Computed values

## CuAu-ordered CuInS2 (#115), biaxially strained by +1.6% in the (001) plane
PET-OMAD-S (machine-learned potential) results
cell volume per atom: 21.0 A^3/atom
experimental value: unstrained CuInS2 (I-42d): volume 21.22 Å³/atom (diffraction)

## Ag5Mg (#189)
OFR2 results
cell volume per atom: 16.9 A^3/atom

## C6Si3Ti2V (#156), at a pressure of 2 GPa
DFT-r2SCAN results
cell volume per atom: 11.3 A^3/atom

## C10H12P2O4 (P-1)
rVV10 results
cell volume per atom: 10.4 A^3/atom

## HfZrTi2Te8 (P2/m), -2.25% uniaxial strain along [100]
r2SCAN+D3(BJ) results
cell volume per atom: 28.4 A^3/atom

## S5SeTeZn7 (#160), +1% uniaxial strain parallel to [0001]
DFT-PBEsol results
cell volume per atom: 21.0 A^3/atom

## C18H14O2Se2 (#2)
rVV10 results
cell volume per atom: 10.6 A^3/atom

## LaO2TeY (#107), biaxially strained by -1.6% in the (001) plane
DFT-HSE06 results
cell volume per atom: 20.2 A^3/atom

## Ni5CuSb2 (R3m), R3m order with 75% unlike pairs
MACE-MPA-0 (machine-learned potential) results
cell volume per atom: 13.4 A^3/atom

## BaAl2ZrO6 (P4/mmm), at 5 GPa
optB88-vdW results
cell volume per atom: 10.4 A^3/atom

## NaFeP (P4/nmm), at 1.5 GPa
DFT-PBEsol results
cell volume per atom: 15.4 A^3/atom

## C7H8Se (P21)
r2SCAN+rVV10 results
cell volume per atom: 10.5 A^3/atom

## Hf2TaVCr8 (P-4m2)
DFT-HSE06 results
cell volume per atom: 13.6 A^3/atom

## PdSn3 (#59), biaxially strained by +1% in the (001) plane
DFT-r2SCAN results
cell volume per atom: 23.6 A^3/atom
experimental value: unstrained PdSn3 (Cmce): volume 22.60 Å³/atom (diffraction)

## Br2La2Si (#166)
rVV10 results
cell volume per atom: 33.5 A^3/atom

## MgCdY6Zn4 (P4/mmm)
DFT-PBEsol results
cell volume per atom: 23.2 A^3/atom

## 1T-S2Ti (#164)
rev-vdW-DF2 results
cell volume per atom: 18.7 A^3/atom
experimental value: volume 18.96 Å³/atom (diffraction)

## Ni4Si4Y3 (#71)
r2SCAN+rVV10 results
cell volume per atom: 15.8 A^3/atom

## Mo5NbRu4 (#123)
DFT-PBEsol results
cell volume per atom: 15.0 A^3/atom

## Al3AsInP3 (#156)
DFT-PBEsol results
cell volume per atom: 22.2 A^3/atom

## NiTiV3Zr (#160)
PET-OMat-S (machine-learned potential) results
cell volume per atom: 15.2 A^3/atom

## Cd2SeTe (Amm2)
rev-vdW-DF2 results
remark: doubtful: two programs disagree under rev-vdW-DF2
cell volume per atom: 27.7 A^3/atom

## AgAuBa2F2Te2 (#115)
DFT-PBEsol results
cell volume per atom: 23.5 A^3/atom

## Ir4Pt6Ni2CuAu3 (P1), at 6 GPa
CHGNet 0.3.0 (machine-learned potential) results
cell volume per atom: 14.8 A^3/atom

## C4H3F2N (#61), at a pressure of 3 GPa
r2SCAN+D3(BJ) results
cell volume per atom: 8.7 A^3/atom
experimental value: C4H3F2N (Pbca) at ambient pressure: volume 10.40 Å³/atom (120 K, diffraction)

## Sn2C11Si (R3m)
PET-MAD-S 1.6 (machine-learned potential) results
cell volume per atom: 9.0 A^3/atom

## AuCl3 (#14)
DFT (LDA) results
cell volume per atom: 23.6 A^3/atom
experimental value: volume 26.81 Å³/atom (diffraction)

## cubic SrSnO3 (Pm-3m), +1.5% biaxial strain in the (111) plane
AM05 results
cell volume per atom: 13.7 A^3/atom
experimental value: unstrained SrSnO3 (Pnma): volume 13.13 Å³/atom (diffraction)

## NiCo6Ge (P-6m2), +1.5% biaxial strain in the (0001) plane
DFT-PBEsol results
cell volume per atom: 10.9 A^3/atom

## La2Pd4SiSn3 (#115)
DFT-HSE06 results
cell volume per atom: 21.6 A^3/atom

## Al8W (#139), biaxially strained by -1% in the (001) plane
PET-OMat-S (machine-learned potential) results
cell volume per atom: 15.8 A^3/atom

## CoGaNb6 (#200)
DFT-PBEsol results
cell volume per atom: 16.2 A^3/atom